Q: What does HSE06 give for hexagonal YPO4 (P6222, hexagonal)?
A: The calculated smallest direct gap is 7.26 eV and the calculated energy gap including spin-orbit interaction is 7.26 eV.
As measured, YPO4 (I41/amd) has a band gap of 8.1 eV and an optical gap of 8.55 eV (powder, 7 K, exciton peak in VUV luminescence excitation spectrum).

Task: estimate the r2SCAN result for Ga4Mn8CN3 (P-3m1, trigonal).
Answer: 3d-projected electron count per Mn site in the occupied bands 5.5, barycentre of the filled part of the Mn 3d band referenced to the Fermi energy -3.15 eV, 4s-projected electron count per Ga site in the occupied bands 1.2, barycentre of the filled part of the Ga 4s band referenced to the Fermi energy -6.89 eV, 4p-projected electron count per Ga site in the occupied bands 2.4 and barycentre of the filled part of the Ga 4p band referenced to the Fermi energy -3.96 eV

Q: What does r2SCAN give for NH4YbP2O7 (P21/c, monoclinic)?
A: The 2p-projected electron count per N site in the occupied bands is 4.2, the occupied N 2p band center relative to the valence band maximum is -7.47 eV, the 1s-projected electron count per H site in the occupied bands is 0.4, the occupied H 1s band center relative to the valence band maximum is -7.54 eV, the 5d-projected electron count per Yb site in the occupied bands is 1.1 and the occupied Yb 5d band center relative to the valence band maximum is -3.73 eV.

Task: estimate the r2SCAN+rVV10 result for Er3NdK4Se8 (R-3m, rhombohedral) (remark: 4f levels left out).
Answer: calculated band-gap energy 2.2 eV